Computed values

Formula  Symmetry  experiment  Theory  Volume [Å³ per atom]
Ba2Bi3La2  R-3m  -  r²SCAN+rVV10  45.2
Sr3N2H4  R-3m  -  r²SCAN+rVV10  14.5
Ba3O5Sn  P4/mmm  -  BEEF-vdW  18.4
Ge53Y27  C2  -  DFT (r2SCAN)  21.9
Ca7Mg2Sb2Te6  P-3m1  -  r²SCAN+rVV10  31.2
Ag2As7In8Te3  C2  -  DFT (r2SCAN)  29.9
LN-type O3TiZn  -  -  hybrid DFT (HSE06)  10.2
CuHgP5Si3  C2  -  hybrid DFT (HSE06)  19.2
ErNiAl  P-62m  -  DFT (r2SCAN)  17.4
C2IrTa2  I4/mmm  -  DFT (PBEsol)  11.8
Cu5F2LiNa4O6  P21/m  -  DFT (r2SCAN)  11.9
Fe2SiO4  R-3  Fe2SiO4 (Pnma): volume = 10.96 Å³/atom (296 K, diffraction)  r²SCAN+U  13.1
Ag3S  P-31m  -  r²SCAN+rVV10  19.1
CoGeLuO5  Pbam  -  DFT (r2SCAN)  10.3
MoO6Rh2  P42/mnm  volume = 10.68 Å³/atom (diffraction)  r²SCAN+U  10.7
LaMg23Sc8  P4/mmm  -  DFT (r2SCAN)  23.3
NbO7Pr2Sc  Imma  -  DFT (r2SCAN)  13.6
Sb3O4F7  P21/m  -  r²SCAN+rVV10  13.7
Ag2In6Ni  P-3m1  -  DFT (r2SCAN)  22.4
AlPaPt  F-43m  -  DFT (r2SCAN)  22.9
CuO2Y  C2/m  -  r²SCAN+U  16.4
Ag2Au3B2Pt13  P31m  -  DFT (r2SCAN)  15.1
F12InNa3Zn4  Im-3  -  r²SCAN+rVV10  12.1
MnNb3O6  P6322  MnNb3O6 (Immm): volume = 11.77 Å³/atom (298 K, diffraction)  DFT (r2SCAN)  12.2
Be3Cu2Ni2Si  Pn-3m  -  DFT (r2SCAN)  9.7
HgAl2GeAs4  I-42m  -  r²SCAN+rVV10  23.7
C12Nb16Sn5  P63/mmc  -  r²SCAN+rVV10  13.7
C41Si39  I-4m2  -  DFT (r2SCAN)  10.4
Tb4Zn13  Im-3m  -  DFT (r2SCAN)  18.3
AcBiO2Te  Cmcm  -  r²SCAN+rVV10  22.3
La2Th  Immm  -  r²SCAN+rVV10  33.7
AsSTa4  P4mm  -  DFT (r2SCAN)  17.5